* La4FeGe in P-1: r²SCAN volume per atom 29.8 Å^3/atom
* Ni2Pt in Pm: r²SCAN volume per atom 12.3 Å^3/atom
* TlAlSiO4 in Pnma: r²SCAN volume per atom 15.1 Å^3/atom [measured: TlAlSiO4 (P21/c): volume 15.04 Å³/atom (diffraction)]
* NaCdPuCl6 in P-31c: r2SCAN+U volume per atom 27.8 Å^3/atom
* Sr3Pd2Au2Si4 in Immm: r²SCAN volume per atom 21.5 Å^3/atom
* Ti6MnSe2 in P-62m: r²SCAN volume per atom 15.7 Å^3/atom
* CeYbSi2O7 in C2: r2SCAN+U volume per atom 13.4 Å^3/atom
* Ba2Ag4Ga3Al in P-4m2: r²SCAN volume per atom 23.5 Å^3/atom
* In5GaBi in P4/mmm: r²SCAN volume per atom 27.0 Å^3/atom
* WTeSe3Br in P-1: r2SCAN+rVV10 volume per atom 26.9 Å^3/atom
* C20H20F6PS12 in P1: r2SCAN+rVV10 volume per atom 11.9 Å^3/atom
* HfAuAl in F-43m: r²SCAN volume per atom 20.3 Å^3/atom
* OsP3O9 in P-1: r²SCAN volume per atom 14.1 Å^3/atom
* Mg2PdBi in Pmma: r²SCAN volume per atom 22.2 Å^3/atom
* CsOsO4 in I41/a: r²SCAN volume per atom 21.6 Å^3/atom
* GdO(IO3) in Pca21: r2SCAN+rVV10 volume per atom 14.2 Å^3/atom
* La8IrCu2 in C2/m: r²SCAN volume per atom 32.3 Å^3/atom
* DyZn3 in Pnma: r²SCAN volume per atom 17.9 Å^3/atom [measured: volume 18.53 Å³/atom (diffraction)]
* NiCuZn6 in I4/mmm: r²SCAN volume per atom 13.0 Å^3/atom
* YPtAuZn in R3m: r²SCAN volume per atom 19.5 Å^3/atom
* C6H10N4O4 in P-1: r2SCAN+rVV10 volume per atom 8.9 Å^3/atom [measured: volume 9.47 Å³/atom (150 K, diffraction)]
* CaBi2RuO8 in P2/m: r²SCAN volume per atom 13.4 Å^3/atom
* Rb3NaMn2Cl8 in P-3m1: r2SCAN+U+rVV10 volume per atom 29.6 Å^3/atom
* RbTl2TcBr8 in P2/m: r2SCAN+rVV10 volume per atom 32.9 Å^3/atom